Computed values

hexagonal N2 Nb1 V1 (P-6m2, No. 187) by DFT-LDA => average volume per atom 9 Å³/atom
PtPdSiGe (Pc), 2 + 2 superlattice by PET-OMAD-S (machine-learned potential) => average volume per atom 15 Å³/atom
tetragonal Pb2 S1 Se1 (P4/mmm, No. 123), 3 + 3 superlattice by DFT (PBE) => average volume per atom 29 Å³/atom
orthorhombic scandium orthotantalate (ScTaO4) (Cmmm, No. 65) by DFT (PBE) => average volume per atom 12 Å³/atom
tetragonal Ag1 Au1 (P4/mmm, No. 123), 1 + 1 superlattice by PET-OMAD-S (machine-learned potential) => average volume per atom 17 Å³/atom
monoclinic C1 Hf2 N1 Ti2 (P2, No. 3), 2 + 2 superlattice by MACE-MPA-0 (machine-learned potential) => average volume per atom 14 Å³/atom
trigonal Co2 Ni2 Pd1 Pt1 (P3m1, No. 156), 1 + 1 superlattice by EAM (force field) => average volume per atom 12 Å³/atom
Hf4CN (I-4m2) by DFT (PBEsol) => average volume per atom 16 Å³/atom
rhombohedral Ga1 In1 O3 (R3c, No. 161) by DFT (PBEsol) => average volume per atom 11 Å³/atom [measured: Ga1 In1 O3 (P63/mmc): volume = 11.42 Å³/atom (diffraction)]
orthorhombic As1 Ga1 In1 P1 (Pmm2, No. 25), 1 + 1 superlattice by r2SCAN+rVV10 => average volume per atom 24 Å³/atom
trigonal C1 Hf1 N1 Zr1 (P3m1, No. 156) by vdW-DF-cx => average volume per atom 12 Å³/atom
monoclinic Al1 As3 Ga1 In1 (Pm, No. 6), 1 + 1 superlattice by DFT (PBEsol) => average volume per atom 25 Å³/atom